First-principles data

AgCuSiTe3 [Cc] by HSE06 → computed direct gap Eg^dir 1.34 eV
InS (indium(II) sulfide) [R3m, rhombohedral] by HSE06 with spin-orbit coupling where it matters, at 300 K → m*_DOS,h (HSE06) 1.17 m₀
ordered Bi2W0.5Mo0.5O6 [P21, monoclinic] by HSE06 → computed bandgap 3.23 eV; vs lab value: Bi2W0.5Mo0.5O6 (alloy, Pca21): band gap = 2.59 eV (diffuse reflectance)
AgAuCdGeTe4 [I-4, tetragonal], temperature: 300, bands: hse06, doping: 20 by r²SCAN's bands fitted to HSE06's (with spin-orbit coupling) → Eg used (HSE06+SOC, < 0 for band overlap) 0.01 eV
BeH2 (beryllium dihydride) [Cmce, orthorhombic] by rev-vdW-DF2 → mean atomic volume 6.4 Å3/atom; vs lab value: BeH2 (Ibam): volume = 8.09 Å³/atom (diffraction)
TlScS2 [P63/mmc] by HSE06 → computed direct gap Eg^dir 2.68 eV
CN2Ti3 [Immm, orthorhombic] by r²SCAN → mass per unit volume 5.25 g cm⁻³, ΔE vs. competing phases -1 meV/atom, cohesive energy 6.86 eV atom⁻¹, DOS at the Fermi level 0.36 per eV per atom
V2O5 (divanadium pentoxide) [C2/m, monoclinic] by r²SCAN+rVV10 → mass per unit volume 3.50 g cm⁻³, ΔE vs. competing phases 15 meV/atom, cohesive energy 5.94 eV atom⁻¹; vs lab value: V2O5 (Pmmn): cohesive energy = 5.56 eV per atom; V2O5 (orthorhombic, Pmmn): density = 3.36 g/cm³
HNOSn [R3m, rhombohedral], (01-15) surface plane by r²SCAN+rVV10 (remark: may be polar) → surface energy γ 1.15 J m-2
MgSb [Pbca, orthorhombic] by r²SCAN+rVV10 → mean atomic volume 28.1 Å3/atom
CoRh3SbSc3Te3Zr [Cm, monoclinic] by r²SCAN+rVV10 → mean atomic volume 19.9 Å3/atom
LiMgN4WY [I-4, tetragonal] by r²SCAN → mean atomic volume 12.6 Å3/atom
Cu2ZnSnSeS3 [P1] by HSE06 → heat of formation -0.57 eV atom⁻¹
Ca3AlN [Pm-3m] by r²SCAN → heat of formation -0.59 eV atom⁻¹
C3Sc4 [I-43d, cubic], (100) surface plane by r²SCAN → surface energy γ 1.89 J m-2
CoNaO4Pt [Pnma, orthorhombic] by r²SCAN → modulus of rigidity 86 GPa, Young's modulus 220 GPa
orthorhombic LaScO3 [Pnma], (121) surface by r²SCAN → surface energy γ 1.25 J m-2
Li4Os8Rh3 [P-3m1, trigonal] by a learned potential, on a structure that the potential relaxed and DFT didn't → V_MLIP (MLIP-relaxed geometry, not DFT-relaxed) 14.18 Å3/atom, MLIP formation energy (MLIP-relaxed structure, no DFT relaxation) 0.001 eV atom⁻¹, MLP-predicted formation energy with respect to competing phases for a structure relaxed by the MLP only, without DFT 50 meV/atom
Ir2Pt3P10 [P21/c], (102) surface by r²SCAN → surface energy γ 1.53 J m-2
NbSe4 [P4/mcc, tetragonal] by r²SCAN → root-mean-square Fermi speed ⟨v_F²⟩^(1/2) 5.50 10⁵ m/s, plasma frequency along the a axis 2.26 eV, b-axis plasma frequency 2.26 eV, c-axis plasma energy ħω_p 3.80 eV
N3YZr2 [P-3m1, trigonal], spin-orbit: if heavy by linear response in r²SCAN → r2SCAN electron-phonon coupling constant λ including any spin-orbit correction 0.72
Pb2Se5 [C2], carriers: electrons, level: amset-hse06, length: 12, thickness: 3, oxide: 0.7, gates: 2, supply: 0.6, off: -8, permittivity: 27 by a transistor's simulation (drift-diffusion, with an input set by hand) (remark: with a chosen input) → on-state current of the n-type transistor 883 μA/μm, inverse subthreshold slope of the n-channel FET 68 mV per decade, NMOS DIBL 50 mV/V
ordered GeSe0.5S0.5 [R3m, rhombohedral], temperature: 600, bands: hse06, carriers: holes, doping: 19 by AMSET without the carriers' screening of phonons (r²SCAN's bands fitted to HSE06's, with spin-orbit coupling) → 1/τ_POP (holes, pure crystal, 600 K) 71.7 per ps, S (AMSET, p = 10¹⁹ cm⁻³, T = 600 K) 337 μV K⁻¹
S3ScSn [C2/m, monoclinic] by r²SCAN → heat of formation -1.29 eV atom⁻¹
Ba2CsPd2Si15 [I-4m2, tetragonal] by r²SCAN → modulus of rigidity 39 GPa, Young's modulus 101 GPa
InSiSe3 [C2/m] by AMSET (on r²SCAN's bands) → electron mobility in the photodiode 256.1 cm²/Vs, hole drift mobility in the photodiode 15.4 cm²/Vs
HgAs2 [P43212] by r²SCAN → heat of formation 0.00 eV atom⁻¹
Ge2Ir3Te [Pnma, orthorhombic] by r²SCAN+rVV10 → mass per unit volume 13.98 g cm⁻³, cohesive energy 5.73 eV atom⁻¹, DOS at the Fermi level 0.17 per eV per atom
Hg3CdGa2S2Cl6 [P-1] by HSEsol → heat of formation -0.89 eV atom⁻¹
La2O3 (lanthanum sesquioxide) [Cmc21, orthorhombic] by HSE06 → computed bandgap 5.15 eV; vs lab value: La2O3 (P-3m1): band gap = 5.5 eV
Co3Mn10N13 [C2/m] by r²SCAN → heat of formation -0.41 eV atom⁻¹
TbSb2 (terbium diantimonide) [Cmce, orthorhombic] by r²SCAN+rVV10 (remark: 4f levels left out) → computed bandgap 0.00 eV